WC predicts that ordered Si0.5Sn0.5 [I2_13] has a calculated band-gap energy of 0.00 eV.
r2SCAN gives NbRhSb [F-43m] (remark: without LO-TO splitting) a highest phonon wavenumber at q = 0 (without LO–TO splitting) of 210 cm-1.
HSE06 predicts that CdZn2O3 [P31m] (at the lattice parameters of MgZn2O3) has a calculated band-gap energy of 1.87 eV.
PET-MAD-S 1.6 (machine-learned potential) gives CuIn2 [R-3m] a min. optical phonon freq. at Γ (imag. as negative) of 63.00 cm-1.
PET-OMAD-S (machine-learned potential) predicts that rocksalt MgS [Fm-3m] (remark: without LO-TO splitting) has a highest phonon wavenumber at q = 0 (without LO–TO splitting) of 250 cm-1. Experimentally, it has a highest zone-centre phonon of 240 cm⁻¹ (infrared spectroscopy).
HSE06 predicts that ordered GeS0.2Se0.2Te0.6 [Cm] ((001) in-plane biaxial strain of +2%) has a min. optical phonon freq. at Γ (imag. as negative) of 32.41 cm-1.
GFN1-xTB (tight binding) predicts that ScAl4As5 [I-4] has a min. optical phonon freq. at Γ (imag. as negative) of 39.23 cm-1.
PBEsol gives Pd2NiGe4 [R-3m] a min. optical phonon freq. at Γ (imag. as negative) of 59.79 cm-1.
HSE06+D3(BJ) predicts that Bi3SbTe4I4 [P3m1] has an orientationally averaged effective hole mass (harmonic average) of 0.825 m₀, a Hill shear modulus of 16.21 GPa, a VRH Young's modulus of 40.52 GPa, a C11 of 58.20 GPa, a C12 of 15.30 GPa and a C13 of 15.84 GPa.
r2SCAN predicts that BePb3S4 [C2/m] has an average volume per atom of 26.2 Å³ per atom.
PBEsol gives chalcopyrite ZnGeSb2 [I-42d] a min. optical phonon freq. at Γ (imag. as negative) of 47.62 cm-1.
PET-OMAD-S (machine-learned potential) predicts that Lu3Zr2N4 [P-3m1] has a ΔEf of -1.67 eV/atom.
PET-OMAD-S (machine-learned potential) predicts that Ta3MoW4 [P4/mmm] has an average volume per atom of 16.3 Å³ per atom.
PET-OMAD-S (machine-learned potential) predicts that ScTa2Ru3 [P4/mmm] (remark: without LO-TO splitting) has a highest phonon wavenumber at q = 0 (without LO–TO splitting) of 284 cm-1.
r2SCAN gives Sn2Si2Ge [R3m] (-2.4% uniaxial strain along [0001], other dimensions held) a min. optical phonon freq. at Γ (imag. as negative) of 37.37 cm-1.
HSE06 predicts that LaNbO4 [Cmc2_1] has a mass density of 6.012 g cm⁻³, an average distance from each atom to its closest neighbor of 2.008 Å, an a-axis length of 3.925 Å, a unit-cell parameter b of 14.69 Å, a unit-cell edge length c of 5.670 Å and an average distance from the La site to its 7 nearest neighbors of 2.528 Å. In the lab, LaNbO4 (monoclinic, C2/c) shows a density of 5.906 g/cm³ (powder, X-ray density, XRD unit cell).